Computed values

When C12H24N2S2 [P-1] (at 4.5 GPa) is calculated with HISS, the calculated bandgap is 3.14 eV.
When LiMnIrO6 [P-31m, No. 162] is calculated with v2-sregTM, the total magnetic moment per atom is 0.22 μ_B/atom.
When PuTe [Pm-3m, No. 221] is calculated with LDA, the bulk modulus B0 is 77 GPa. Experimentally, PuTe (Fm-3m) has a bulk modulus of 34 GPa (high-pressure X-ray diffraction).
We ran PET-OMat-S (machine-learned potential) on Fe2Ir4Cu3 [C2/m, No. 12] and found that its Voigt–Reuss–Hill shear modulus is 93.46 GPa, its VRH-averaged elastic modulus E is 223.7 GPa, its Poisson's ratio (Voigt–Reuss–Hill average) is 0.197, its polycrystalline longitudinal elastic wave velocity vl is 4.046 km s⁻¹, its speed of sound (shear waves, polycrystal) is 2.487 km s⁻¹ and its elastic-constant Debye temperature TD is 346.8 K.